DFT results

According to PBE, orthorhombic Ca₂In intermetallic (Pnma, no. 62) has a mean atomic volume of 32.4 A^3/atom. Measurements on it find a volume of 32.53 Å³/atom (diffraction).

According to r2SCAN, double perovskite Cs₂AgAuCl₆ (I4/mmm, no. 139) has a mean atomic volume of 29.7 A^3/atom. In the lab, it shows a volume of 29.98 Å³/atom (diffraction).

According to HSEsol, orthorhombic CsBeAuS₂ (cesium beryllium gold sulfide) (Fmmm, no. 69) has a mean atomic volume of 24.1 A^3/atom.

According to PBE, orthorhombic Ti₅GeSi₂ (Cmcm, no. 63) has a mean atomic volume of 15.7 A^3/atom.

At the r2SCAN+U level, MnO2 (I-4) shows a mean atomic volume of 14.3 A^3/atom. Experiment gives MnO2 (P42/mnm) a volume of 9.26 Å³/atom (diffraction).

At the r2SCAN level, monoclinic Ni₄SiP₃ (Pm, no. 6) (spin-restricted) shows a mean atomic volume of 12.2 A^3/atom.

At the r2SCAN+U+rVV10 level, tetragonal Fe₂OCl₄·4H₂O (P4̄2m, no. 111) shows a mean atomic volume of 15.1 A^3/atom.

At the r2SCAN level, triclinic Ni₂MnNbO₆ (nickel manganese niobium oxide) (P1, no. 1) shows a mean atomic volume of 10.4 A^3/atom.

At the r2SCAN level, cubic CuMnO₃ (copper manganese oxide) (Im3̄, no. 204) shows a mean atomic volume of 9.1 A^3/atom.

At the PBE level, K2PtO3 (C2/m) shows a mean atomic volume of 14.6 A^3/atom.

According to r2SCAN+rVV10, tetragonal TlAlS₂ (thallium aluminum sulfide) (I4/mcm, no. 140) has a mean atomic volume of 23.2 A^3/atom.

According to r2SCAN, Hf3In (Pm-3n) has a mean atomic volume of 21.6 A^3/atom.

According to r2SCAN+rVV10, tetragonal TbAgAs₂ (terbium silver arsenide) (P4/nmm, no. 129) has a mean atomic volume of 20.2 A^3/atom.

According to r2SCAN, tetragonal Sc₂WNi₂C₅ (scandium tungsten nickel carbide) (I4/mmm, no. 139) has a mean atomic volume of 10.0 A^3/atom.

At the HSE06 level, tetragonal KNaIn₂Te₄ (potassium sodium indium telluride) (I4̄, no. 82) shows a mean atomic volume of 40.3 A^3/atom.

At the r2SCAN level, cubic Tl₂MnVCl₆ (thallium manganese vanadium chloride) (Fm3̄m, no. 225) shows a mean atomic volume of 24.7 A^3/atom.

According to r2SCAN, rhombohedral CuNi₃O₆ (copper nickel oxide) (R3, no. 146) has a mean atomic volume of 9.0 A^3/atom.

At the r2SCAN level, monoclinic LaCoC₂ (lanthanum cobalt carbide) (Cc, no. 9) shows a mean atomic volume of 13.5 A^3/atom.

According to r2SCAN+rVV10, RbRaZn2Sb4 (P4mm) has a mean atomic volume of 31.8 A^3/atom.

At the r2SCAN level, cubic PuMnH₈ (plutonium manganese hydride) (Fm3̄m, no. 225) shows a mean atomic volume of 6.6 A^3/atom.

At the HSE06 level, Cs2TiF6 (Fm-3m) shows a mean atomic volume of 21.6 A^3/atom. In the lab, Cs2TiF6 (P-3m1) shows a volume of 18.59 Å³/atom (295 K, diffraction).

According to r2SCAN+rVV10, orthorhombic RbInTeSe (Imm2, no. 44) has a mean atomic volume of 33.8 A^3/atom.

According to r2SCAN, rhombohedral perovskite CsGeBr₃ has a mean atomic volume of 36.7 A^3/atom.

At the r2SCAN+rVV10 level, monoclinic RbTl₃(CO₃)Cl₂ (Pm, no. 6) shows a mean atomic volume of 22.8 A^3/atom.

According to HSEsol, cubic LuOBr (P2₁3, no. 198) has a mean atomic volume of 17.9 A^3/atom. In experiments on LuOBr (P4/nmm), the volume is 19.73 Å³/atom (293 K, diffraction).

At the r2SCAN level, orthorhombic NaTcH₈ (sodium technetium hydride) (Amm2, no. 38) shows a mean atomic volume of 8.8 A^3/atom.

At the r2SCAN level, hexagonal Ti₆Ga₂Ge (titanium gallium germanide) (P6̄2m, no. 189) shows a mean atomic volume of 16.4 A^3/atom.

At the r2SCAN level, KSrBi (P4/nmm) shows a mean atomic volume of 46.1 A^3/atom.

At the r2SCAN+U level, MnCr5O16 (P2/m) shows a mean atomic volume of 13.3 A^3/atom.

At the HSEsol level, trigonal Mg₂ZnP₂ (magnesium zinc phosphide) (P3m1, no. 156) shows a mean atomic volume of 18.0 A^3/atom.

At the r2SCAN level, orthorhombic CeV₂O₇ (cerium vanadium oxide) (Cmc2₁, no. 36) shows a mean atomic volume of 12.0 A^3/atom.

According to r2SCAN+rVV10, orthorhombic LiBO₂ (Pna2₁, no. 33) has a mean atomic volume of 7.1 A^3/atom. When LiBO2 (P21/c) is measured, the volume is 9.26 Å³/atom (diffraction).